Au2Cs3N12Rb3 [P2/m] by HSE06 hybrid DFT -> theoretical bandgap 0.94 eV
CoMn3O8Tl [P-3m1] by HSE06 hybrid DFT -> theoretical bandgap 3.19 eV
H6LiY2 [Immm] by r2SCAN meta-GGA -> theoretical bandgap 0.00 eV
ClGaSr [P-3m1] by r2SCAN+rVV10 -> theoretical bandgap 0.00 eV
BiPoSe2Y [R3m] by optB86b-vdW -> theoretical bandgap 0.66 eV
As2BaCdLi2 [P2/m] by HSE06 hybrid DFT -> theoretical bandgap 1.00 eV
Os3Sn7 [Im-3m] by GGA-PBE -> theoretical bandgap 0.00 eV
Hg2S [Pnma] by HSE06 hybrid DFT -> theoretical bandgap 1.02 eV
RbCuH2 [Fd-3m] by HSE06 hybrid DFT -> theoretical bandgap 3.63 eV
AsNaZn [P4/nmm] by HSE06 hybrid DFT -> theoretical bandgap 1.15 eV
NaLi4F5 [I4/m] by HSE06 hybrid DFT -> theoretical bandgap 10.44 eV
magnesite (CMgO3) [R-3c] by DD-RSH-CAM -> theoretical bandgap 10.15 eV
chalcopyrite AgGaTe2 by HSE06 hybrid DFT -> theoretical bandgap 1.19 eV; vs measured: band gap = 1.32 eV
Ta2Ni7Ga3 [P-3m1] by r2SCAN meta-GGA -> theoretical bandgap 0.00 eV
F4O2Pb2Te [C2/m] by r2SCAN+rVV10 -> theoretical bandgap 2.76 eV
Sr2Pb(PO4)2 [R-3m] by r2SCAN+rVV10 -> theoretical bandgap 5.04 eV
Cs3As3P4 [Cm] by r2SCAN meta-GGA -> theoretical bandgap 2.05 eV
Ag3F8 [P21/c] by HSE06 hybrid DFT -> theoretical bandgap 1.87 eV
LiLuTe2 [P63mc] by HSE06 hybrid DFT -> theoretical bandgap 1.79 eV
OV [P-6m2] by r2SCAN+U -> theoretical bandgap 0.60 eV
Ag3Au2Ga5O10 [R3m] by HSE06 hybrid DFT -> theoretical bandgap 0.75 eV
CuOs2Ta5 [I4/mmm] by GGA-PBE -> theoretical bandgap 0.00 eV
Cl4CrI2W [P-1] by r2SCAN meta-GGA -> theoretical bandgap 0.65 eV
Cl2MgO8 [P-3] by HSE06 hybrid DFT -> theoretical bandgap 7.72 eV
O4PaY [C2/m] by DD-r2SCANH with spin-orbit coupling -> theoretical bandgap 5.25 eV
CsS3Ta [Cmc21] by GW (G0W0 from r2SCAN) -> theoretical bandgap 1.56 eV
CaLu2O4 [Fd-3m] by HSE06 hybrid DFT -> theoretical bandgap 5.44 eV
H8Li3N4Na [I-4] by HSE06 hybrid DFT -> theoretical bandgap 4.12 eV
Lu7P3S6 [P-31m] by r2SCAN meta-GGA -> theoretical bandgap 0.65 eV
Hg3Se2Br2 [I213] by HSE06 hybrid DFT -> theoretical bandgap 2.64 eV; vs measured: Hg3Se2Br2 (phase not stated): band gap = 2.22 eV
BiKMn [P4/nmm] by r2SCAN+rVV10 -> theoretical bandgap 0.93 eV
BaCs2Te2 [P-3m1] by HSE06 hybrid DFT -> theoretical bandgap 2.71 eV